First-principles data

With PBE, we obtain for PdCrO₂ delafossite (sheared by +3.6% between the [0001] and [11̄00] axes) (remark: not the ground state) a magnetic moment of 0.72 μB/atom. With PBEsol, we obtain for ordered W₀.₅Mo₀.₅O₃ [#4] (ε_biax = -3% in the (001) plane, all other strains zero) (remark: doubtful) a hole mass (harmonic mean over directions) of 1.671 m_e. With PBEsol, we obtain for Ti₂Ni [#227] (+2.4% uniaxial deformation along [001], cell otherwise fixed) a mean distance to the nearest neighbour of 2.519 Å, a shortest distance from Ti to its first shell of neighbours of 2.461 Å and a longest distance from Ti to its first shell of neighbours of 3.022 Å. Calculations on CaC2-type barium dioxide (-1.5% [110] uniaxial strain) with PBEsol yield an electron effective mass of 0.54 m_e. Calculations on LiAuF6 [R-3] (-0.8% biaxial strain in the (0001) plane) with PBEsol yield an energy relative to the unstrained cell of 0.104 meV/atom and a mean in-plane stress, positive in tension of -0.199 GPa. Calculations on Al₃P₂As [#119] with PBE+D4 yield a hole mass (harmonic mean over directions) of 0.315 m_e, a shear modulus (Hill average) of 46.12 GPa, a Young's modulus (Hill average) of 116.7 GPa, an elastic constant C11 of 154.1 GPa and an elastic constant C12 of 32.75 GPa. With PBEsol, we obtain for Na₃AsTe₄ [#114] a density of states within about 0.4 eV of the Fermi level of 0.278 states/eV per atom. With PBEsol, we obtain for L10 CoPt a magnetic moment of 1.11 μB/atom. Experiment gives it a net moment of 1.2 μB/atom. Calculations on BiSb3SeTe5 [R3m] (+1.5% uniaxial strain along [1-100]) with PET-MAD-S 1.6+D3(BJ) (machine-learned potential) yield an energy relative to the unstrained cell of 1.012 meV/atom and a uniaxial stress, positive in tension of 0.661 GPa. With optB88-vdW, we obtain for cubic perovskite strontium cobaltate [#221] (ε_biax = -2.4% in the (001) plane, all other strains zero) a magnetic moment of 0.50 μB/atom. In the lab, SrCoO3 (Pm-3m) shows a net moment of 0.5 μB/atom (on a bulk sample). With B3LYP, we obtain for FeSi-type OsSi [P213] (+2% biaxial strain in the (111) plane, other dimensions held) a theoretical band gap of 1.53 eV. In experiments on unstrained OsSi (P213), the band gap is 0.34 eV (direct). Calculations on Zr₃Co₃GeSi₂ [#174] with LDA yield a density of 7.522 g/cm³, a mean distance to the nearest neighbour of 2.490 Å, a lattice constant a of 6.245 Å, a lattice constant c of 3.786 Å and a mean distance from the Zr site to its 15 nearest neighbours of 2.920 Å. Calculations on FePt₂Ni [#47] with EAM (force field) yield a volume of 12.7 Å³/atom. Calculations on zincblende magnesium monosulfide with PBEsol yield a bulk modulus of 58 GPa. When MgS (Fm-3m) is measured, the bulk modulus is 78.9 GPa (powder, high-pressure equation of state). With PBEsol, we obtain for CaSn [#63] a volume of 29.4 Å³/atom. Calculations on cinnabar mercury(II) telluride with HSE06 yield a theoretical band gap of 1.11 eV. As measured, HgTe (phase not stated) has a band gap of 0.0 eV (zero-gap material).